First-principles data

Crystal & Symmetry & Case & experiment & Functional & Result \\
\hline
Eu2SrP2O8 & R-3m & - & - & PBEsol & mean electron effective mass 1.35 m_e \\
w-BN & P63mc & +1.6% biaxial strain in the (11-20) plane & BN (hexagonal (h-BN), P63/mmc): smallest direct gap = 6.4 eV (film, 300 K, photocurrent spectroscopy) & HSE06@PBE & computed smallest direct gap 9.719 eV \\
Mn$_{2}$CoPd & P4/mmm & -2% axial strain in the [001] direction & - & PBEsol & density of states within about 0.2 eV of the Fermi level 0.582 states/eV per atom; mean Fermi velocity 3.252 10⁵ m/s; spin polarisation near the Fermi level 54.91 %; largest spin moment on one atom 3.427 μB; energy relative to the unstrained cell 2.153 meV/atom; uniaxial stress, positive in tension -2.686 GPa \\
ordered Sc$_{0.5}$Ga$_{0.5}$N & P4/mmm & with the lattice vectors of ScAlN$_{2}$ & - & PBE & bulk modulus 247 GPa \\
BTO (BaTiO$_{3}$) & Pm-3m & - & band gap = 3.41 eV (thermal gap from high-temperature equilibrium conductivity (above 600 C), conductivity minimum vs PO2) & HSE06 & computed band gap 3.22 eV \\
TaNBr & Cmmm & under 8 GPa & - & PBE & longest distance from Ta to its first shell of neighbours 2.065 Å; change in volume -5.356 % \\
ordered Sn$_{0.1}$Ge$_{0.7}$Si$_{0.2}$ & R3m & (0001)-plane biaxial strain: +2.25% & - & r2SCAN & volume 24.3 Å³/atom \\
HfZrGe$_{2}$O$_{8}$ & I-4 & (001)-plane biaxial strain: -2% & - & MACE-MPA-0+D3(BJ) (machine-learned potential) & energy relative to the unstrained cell 11.54 meV/atom; mean in-plane stress, positive in tension -8.915 GPa \\
Ba$_{2}$H$_{3}$NO$_{6}$ & P-62m & - & - & GW (G0W0@PBE) & computed band gap 5.78 eV \\
hexagonal close-packed osmium & - & - & volume = 13.98 Å³/atom (diffraction) & PET-MAD-S 1.6 (machine-learned potential) & volume 14.1 Å³/atom \\
W5Mo2 & Fmmm & +1.2% uniaxial strain along [010] & - & r2SCAN & lattice constant a 3.152 Å; lattice constant b 4.533 Å; lattice constant c 31.19 Å; density 16.56 g/cm³; mean distance to the nearest neighbour 2.727 Å; shortest distance from W to its first shell of neighbours 2.723 Å \\
InGaSSe & P3m1 & +3.6% biaxial strain in the (0001) plane, other dimensions held & - & MACE-MPA-0+D3(BJ) (machine-learned potential) & lowest optical phonon at the zone centre (negative if imaginary) 18.73 cm⁻¹ \\